1. zinc-blende GaSb (space group F-43m), (110) surface, 17.3 Å film: DFT (PBE) ionization energy 4.32 eV [measured: ionisation energy = 4.91 eV ((110) face)]
2. gold aluminum sulfide AuAlS₃ (space group Cc, no. 9), (010)-oriented surface, 5.6-Å-thick slab: DFT (PBE) ionization energy 6.20 eV
3. RbAuS (space group Cmcm), (100) surface, 9.9 Å film: PW91 ionization energy 4.14 eV
4. indium gallium oxide InGaO₃ (space group R-3, no. 148), (0001)-oriented surface, 9.5-Å-thick slab: WC ionization energy 6.31 eV